Crystal & Space group & Case & Functional & Volume per atom [A^3/atom] & expt. \\
\hline
C$_6$H$_6$N$_4$O$_2$ & P$\bar{1}$ & +1% biaxial strain in the (100) plane & SevenNet-0+D3(BJ) (machine-learned potential) & 9.4 & unstrained C6H6N4O2 (P-1): volume = 9.31 Å³/atom (153 K, diffraction) \\
C14 Laves phase NbCo$_2$ & - & - & r2SCAN & 13.0 & NbCo2 (Fd-3m): volume = 12.95 Å³/atom (diffraction) \\
Gd$_4$Fe$_3$ReSi$_4$ & I$\bar{4}$2m & - & PET-OMat-S (machine-learned potential) & 18.9 & - \\
CH4N2O & P21212 & at 1 GPa & rVV10 & 7.8 & - \\
MgHg$_4$S$_5$ & P6$_3$mc & - & SevenNet-0+D3(BJ) (machine-learned potential) & 25.3 & - \\
Ca$_2$Ni$_3$P & R$\bar{3}$m & - & PBEsol & 14.7 & - \\
Y$_2$ZnPtO$_6$ & C2/m & - & HSE06 & 11.9 & - \\
Pb$_2$Zn$_4$SSe$_5$ & Cm & - & r2SCAN & 26.3 & - \\
TaWC$_2$ & Imm2 & - & BEEF-vdW & 11.1 & - \\
Pb3SSeTe & No. 44 & - & BLYP & 33.2 & - \\
MgScTi$_4$Co$_6$ & I4/mmm & at 10 GPa & CHGNet 0.3.0 (machine-learned potential) & 12.7 & - \\
Ni$_2$Te$_3$ & R$\bar{3}$ & - & MACE-MPA-0 (machine-learned potential) & 21.6 & - \\